Compound; Space group; Case; Method; Result; experimental value
Ca3Zn2Ga9; No. 12; Ta(Ca) center (12-fold site), on 1 of 6 sublattice sites; r2SCAN; "lattice constant a 13.08 Å; lattice constant b 9.683 Å; lattice constant c 4.265 Å; mean distance from the doped site to its 12 nearest neighbours 3.094 Å; change in volume per atom -4.251 %"; -
IrCo7Si8; No. 146; Mn(Co) center (site 3 of 3), on 1 of 14 sublattice sites; r2SCAN; "lattice constant a 6.282 Å; lattice constant c 15.41 Å; mean distance from the doped site to its 13 nearest neighbours 2.544 Å; change in volume per atom 0.461 %"; -
BaNi4O8; No. 166; -; PBEsol; "lattice constant a 5.659 Å; lattice constant c 18.55 Å"; -
AlSb; F-43m; Hg substituting for Al, 1 in 27; r2SCAN; "lattice constant a 6.188 Å; mean distance from the doped site to its 4 nearest neighbours 2.773 Å; change in volume per atom 0.489 %"; -
Ca6FeN5; No. 193; -; r2SCAN; "lattice constant a 6.209 Å; lattice constant c 12.18 Å"; a = 6.237, c = 12.332 Å
BaPr2ZnO5; I4/mcm; -; PBEsol; "lattice constant a 6.666 Å; lattice constant c 11.49 Å"; -
Bi4Ta2O11; No. 2; S(O) center (site 4 of 11), on 1 of 22 sublattice sites; HSE06; "lattice constant a 6.815 Å; lattice constant b 7.689 Å; lattice constant c 9.923 Å; mean distance from the doped site to its nearest neighbour 2.457 Å; change in volume per atom 2.405 %"; -
Zn3Se2Te; P63mc; S substituting for Te, 16.7% S; HSE06; "lattice constant a 4.101 Å; lattice constant c 20.19 Å; mean distance from the doped site to its 4 nearest neighbours 2.368 Å; change in volume per atom -2.135 %"; -
Ga4P3As; No. 121; Ge(As) center, on 1 of 4 sublattice sites; r2SCAN; "lattice constant a 5.490 Å; lattice constant c 11.08 Å; mean distance from the doped site to its 4 nearest neighbours 2.424 Å; change in volume per atom 0.103 %"; -
NaAuC2; P4/mmm; -; PBEsol; "lattice constant a 3.717 Å; lattice constant c 5.185 Å; density 5.655 g/cm³; mean distance to the nearest neighbour 1.791 Å; mean distance from Na to its 8 nearest neighbours 2.701 Å"; -
Cs2SrF4; No. 139; K(Cs) center, on 1 of 10 sublattice sites; HSE06; "lattice constant a 4.768 Å; lattice constant c 14.88 Å; mean distance from the doped site to its nearest neighbour 2.692 Å; change in volume per atom -0.885 %"; -
MnNi2; No. 141; -; r2SCAN; "lattice constant a 3.546 Å; lattice constant c 21.96 Å; density 8.292 g/cm³; mean distance to the nearest neighbour 2.495 Å; shortest distance between two atoms 2.489 Å"; -
Fr2CdTe2; No. 72; S(Te) center, on 1 of 12 sublattice sites; HSE06; "lattice constant a 8.106 Å; lattice constant b 15.63 Å; lattice constant c 7.490 Å; mean distance from the doped site to its 2 nearest neighbours 2.579 Å; change in volume per atom -1.887 %"; -
Mo2SSe2Te; -; Cl substituting for S in a sheet, 1 in 6; r2SCAN; "lattice constant a 3.357 Å; lattice constant b 5.798 Å; height between the outermost atoms 3.575 Å; mean distance from the doped site to its 3 nearest neighbours 2.485 Å; change in area per atom 1.040 %"; -
ZrPt2Se6; No. 164; Ta(Zr) center, on 1 of 4 sublattice sites; r2SCAN+D3(BJ); "lattice constant a 3.711 Å; lattice constant c 16.90 Å; mean distance from the doped site to its 6 nearest neighbours 2.610 Å; change in volume per atom -0.389 %"; -
SnGe2; No. 8; -; r2SCAN; "lattice constant a 15.76 Å; lattice constant b 4.199 Å; lattice constant c 10.06 Å"; -
Pd3Ag5; No. 65; In(Ag) center (site 2 of 3), on 1 of 20 sublattice sites; r2SCAN; "lattice constant a 7.809 Å; lattice constant b 8.210 Å; lattice constant c 4.089 Å; mean distance from the doped site to its 12 nearest neighbours 2.854 Å; change in volume per atom 0.526 %"; -
Zr5Al2Sb; No. 69; Sn(Sb) center, on 1 of 4 sublattice sites; r2SCAN; "lattice constant a 10.39 Å; lattice constant b 10.40 Å; lattice constant c 12.58 Å; mean distance from the doped site to its 10 nearest neighbours 3.053 Å; change in volume per atom 0.219 %"; -
orthorhombic barium silicide; -; Ti(Si) center (site 2 of 3), on 1 of 16 sublattice sites; r2SCAN; "lattice constant a 8.985 Å; lattice constant b 6.842 Å; lattice constant c 11.55 Å; mean distance from the doped site to its 3 nearest neighbours 2.648 Å; change in volume per atom 0.182 %"; -
In4Ga3As6Sb; R3m; -; r2SCAN; "lattice constant a 4.237 Å; lattice constant c 72.77 Å"; -
YAu4Zn3; No. 166; -; r2SCAN; "lattice constant a 4.409 Å; lattice constant c 25.63 Å"; -
EuFCl; P4/nmm; Br substituting for Cl, 1 in 8; PBEsol; "lattice constant a 4.034 Å; lattice constant c 6.954 Å; mean distance from the doped site to its 13 nearest neighbours 3.245 Å; change in volume per atom 1.343 %"; -
MoB3 (molybdenum triboride); No. 166; Ga(B) center, on 1 of 24 sublattice sites; r2SCAN; "lattice constant a 5.293 Å; lattice constant c 9.394 Å; mean distance from the doped site to its 3 nearest neighbours 1.990 Å; change in volume per atom 3.526 %"; -
fct iron platinum; -; Zn(Fe) center, doped with 25% zinc; r2SCAN; "lattice constant a 2.783 Å; lattice constant c 3.628 Å; mean distance from the doped site to its 12 nearest neighbours 2.712 Å; change in volume per atom 0.962 %"; -
L12 TiPt3; No. 221; Ir(Ti) center, on 1 of 8 sublattice sites; r2SCAN; "lattice constant a 3.921 Å; mean distance from the doped site to its 12 nearest neighbours 2.794 Å; change in volume per atom 0.010 %"; -
Na2AgCl3; No. 139; -; r2SCAN; "lattice constant a 3.937 Å; lattice constant c 16.72 Å"; -
L12 NbRh3; -; Pt(Rh) center, doped with 8.33% platinum; r2SCAN; "lattice constant a 3.874 Å; mean distance from the doped site to its 12 nearest neighbours 2.755 Å; change in volume per atom 0.610 %"; -
SbAs3Te6; No. 11; P(As) center (site 1 of 3), on 1 of 12 sublattice sites; r2SCAN+D3(BJ); "lattice constant a 11.98 Å; lattice constant b 4.072 Å; lattice constant c 13.29 Å; mean distance from the doped site to its 6 nearest neighbours 2.788 Å; change in volume per atom -0.215 %"; -
Ti6WO12; No. 148; -; r2SCAN; "lattice constant a 9.070 Å; lattice constant c 8.242 Å; density 5.625 g/cm³; mean distance to the nearest neighbour 1.978 Å; shortest distance between two atoms 1.974 Å"; -
BaAl2S2Se2; No. 66; As(Se) center, doped with 25% arsenic; HSE06; "lattice constant a 6.117 Å; lattice constant b 11.24 Å; lattice constant c 11.31 Å; mean distance from the doped site to its 2 nearest neighbours 2.461 Å; change in volume per atom 0.528 %"; -
rock-salt BaO; Fm-3m; H substituting for O, 1 in 16; r2SCAN; "lattice constant a 5.546 Å; mean distance from the doped site to its 6 nearest neighbours 2.877 Å; change in volume per atom 0.111 %"; -
Mg3Cd3Zn2O8; No. 12; -; HSE06; "lattice constant a 20.42 Å; lattice constant b 3.100 Å; lattice constant c 5.502 Å"; -